First-principles data

Compound, Space group, Case, Functional, Remark, Result, experiment
WS3, Imma, +1% biaxial strain in the (010) plane, DFT-PBEsol, -, maximum first-shell W–neighbour separation r_max 2.369 Å; strain perpendicular to the (010) plane -0.550 %, -
A15 trimolybdenum silicide, Pm-3n, biaxially strained by -3% in the (110) plane, DFT-PBEsol, -, cell volume per atom 14 A^3/atom, unstrained Mo3Si (Pm-3n): volume = 14.64 Å³/atom (diffraction)
Ba1 Cu1 Ni1 P2, I-4m2, -, MACE-MPA-0 (machine-learned potential), -, softest optical mode frequency at q = 0 (negative if unstable) 78.28 1/cm, -
Mo2 Nb1 Se8 W1, Pmm2, biaxially strained by +1.6% in the (010) plane, GFN1-xTB (tight binding), -, density of states N(E) averaged over approximately E_F ± 0.4 eV 0.312 states/eV per atom; strain energy per atom 4.699 meV atom⁻¹; ⟨σ_∥⟩ (tension positive) 2.338 GPa, -
C2 Cr1 Ti1, R-3m, -, LDA (VWN), -, density of states N(E) averaged over approximately E_F ± 0.2 eV 0.481 states/eV per atom; Fermi-surface average of v_F 2.875 10⁵ m/s, -
NiAs-type molybdenum mononitride, -, biaxially strained by +2.25% in the (11-20) plane, DFT-r2SCAN, -, cell volume per atom 10 A^3/atom, unstrained MoN (P63mc): volume = 10.01 Å³/atom (diffraction)
Ge9 Pb1, Imm2, -, PET-OMat-S (machine-learned potential), without LO-TO splitting, ω_max(Γ) 267 1/cm, -
Bi4AsO4Br, C2/m, "-3% biaxial strain in the (001) plane, other dimensions held", DFT-PBE, -, mean nearest-neighbour distance 2.422 Å; shortest Bi nearest-neighbour distance 2.236 Å; maximum first-shell Bi–neighbour separation r_max 2.391 Å, -